First-principles data

Calculations on W3ZrS3Se5 (space group P3m1) with PBE+D3(BJ) yield a formation energy from the elements of -0.8 eV atom⁻¹.
With PET-OMat-S (machine-learned potential), we obtain for InBi (space group P63mc) a lowest ω_opt(Γ) (< 0 if imaginary) of 20.97 cm⁻¹.
With PET-OMat-S (machine-learned potential), we obtain for In2Ga3N5 (space group R3m) (remark: without LO-TO splitting) a maximum zone-center phonon frequency (no LO-TO splitting) of 665 cm⁻¹.
Calculations on TiTaC2 (space group C2/m) with PET-OMAD-S (machine-learned potential) yield a mean atomic volume of 10 Å3/atom.
Calculations on Ta3Mn3Sb2 (space group Pmm2) (-1.2% biaxial strain in the (010) plane) with PET-OMat-S (machine-learned potential) yield a strain energy per atom of 3.990 meV atom⁻¹ and a mean in-plane stress σ∥ (positive = tensile) of -3.138 GPa.
Calculations on Ru4GeSi3 (space group R3) (-2% biaxial strain in the (0001) plane) with DFT (PBEsol) yield an out-of-plane strain normal to (0001) of 1.417 %.
With DFT (PBE), we obtain for CdHgSSe (space group Pmm2) a theoretical density of 6.230 g cm⁻³, a ⟨dNN⟩ of 2.611 Å, a lattice constant a of 4.307 Å, a cell parameter along the b axis of 4.313 Å, a c of 6.084 Å and a mean Hg-site bond distance (CN = 4) of 2.650 Å.
Calculations on SnSiO4 (space group P21) (+0.5% biaxial strain in the (010) plane) with DFT (PBEsol) yield a mean atomic volume of 15 Å3/atom.
Calculations on Ta3AlC (space group Pm-3m) with r2SCAN meta-GGA yield a mean atomic volume of 16 Å3/atom.
Calculations on SrCaSn2O6 (space group Fm-3m) with DFT (PBEsol) yield a computed minimum vertical band gap of 1.442 eV.
With DFT-LDA, we obtain for BaCaTi2O6 (space group Amm2) (-1% biaxial strain in the (001) plane) a hole conductivity effective mass (directional harmonic mean) of 1.285 mₑ.
With DFT (PBEsol), we obtain for PtCo2Si6 (space group Immm) a mean atomic volume of 14 Å3/atom.
With r2SCAN meta-GGA, we obtain for K2Sr8Si3S5 (space group Fmm2) (at 0.5 GPa) (remark: doubtful: the average over energy may be far from the value at the Fermi level itself, and can even change the other way) a DOS near EF (about ±0.4 eV) of 0.468 states/eV per atom.
In experiments on ZnPt (P4/mmm), the volume is 14.40 Å³/atom (diffraction). With TPSS, we obtain for ZnPt (space group P213) a mean atomic volume of 15 Å3/atom.
Calculations on Sr2InTaO6 (space group I4/m) with LAK (remark: doubtful) yield a hole conductivity effective mass (directional harmonic mean) of 2.464 mₑ.
With DFT (PBEsol), we obtain for MnNbAs2 (space group P-3m1) (+1% biaxial strain in the (0001) plane) an out-of-plane strain normal to (0001) of -1.080 %.
With PBE+D3(BJ), we obtain for an ultrathin sheet of CuAlI4 (+0.5% biaxial strain in its plane) an ionization potential (IP) of 4.8 eV.
With r2SCAN meta-GGA, we obtain for Ti4W3IrSi8 (space group Pm) (+3% uniaxial strain along [010]) a DOS near EF (about ±0.4 eV) of 0.553 states/eV per atom, a strain energy per atom of 4.481 meV atom⁻¹ and a uniaxial tensile stress (negative in compression) of 3.883 GPa.
With PET-OMat-S (machine-learned potential), we obtain for Pd2GeSi (space group Cm) (remark: without LO-TO splitting) a maximum zone-center phonon frequency (no LO-TO splitting) of 340 cm⁻¹.
With DFT-LDA, we obtain for TiSnS4 (space group P-6m2) a DOS near EF (about ±0.2 eV) of 0.484 states/eV per atom.
Calculations on RuCoPdNi (space group Pmmm) (+3% biaxial strain in the (001) plane, other dimensions held) with DFT (PBE) (remark: doubtful) yield a strain energy per atom of 27.11 meV atom⁻¹.
With revPBE, we obtain for La2Pd4Ga3Al3 (space group P6/mmm) (remark: doubtful: it includes the strain energy of another functional's geometry) a formation energy from the elements of -0.8 eV atom⁻¹.
Calculations on MgCdSSe (space group P3m1) (-0.8% biaxial strain in the (10-10) plane) with HSE06@PBE yield a computed minimum vertical band gap of 2.213 eV.
With DFT (PBEsol), we obtain for InAlPAs (space group P3m1) (remark: without LO-TO splitting) a maximum zone-center phonon frequency (no LO-TO splitting) of 381 cm⁻¹.
With DFT (PBEsol), we obtain for NaAsSe2 (space group R-3m) a formation energy from the elements of -0.5 eV atom⁻¹.
With PBE+D3, we obtain for AuInCl4 (space group C2/m) (remark: doubtful) a hole conductivity effective mass (directional harmonic mean) of 3.735 mₑ.
Calculations on TiPdSi4 (space group Amm2) (on the lattice of TiNiSi4) with DFT (PBEsol) yield a DOS near EF (about ±0.2 eV) of 0.559 states/eV per atom.
Calculations on Li3Cr3CoO8 (space group C2/m) with PBE+U yield a formation energy from the elements of -2.2 eV atom⁻¹.
Calculations on Fe2OSe (space group I-4m2) with HSE06 hybrid DFT (remark: not the ground state) yield a maximum site-projected spin moment of 3.254 μ_B.
With DFT (PBE), we obtain for PtNiAgCu5 (space group Pmm2) (+0.75% uniaxial strain along [001]) a DOS near EF (about ±0.2 eV) of 0.483 states/eV per atom, a strain energy per atom of 0.040 meV atom⁻¹ and a uniaxial tensile stress (negative in compression) of 0.345 GPa.
Calculations on Cs2LiBiBr6 (space group P4/mmm) (on the lattice of Cs2LiBiI6) with PET-OMat-S (machine-learned potential) (remark: without LO-TO splitting) yield a maximum zone-center phonon frequency (no LO-TO splitting) of 168 cm⁻¹.
With HSE06@PBE, we obtain for InLiMoO4 (space group Cm) a computed minimum vertical band gap of 3.483 eV.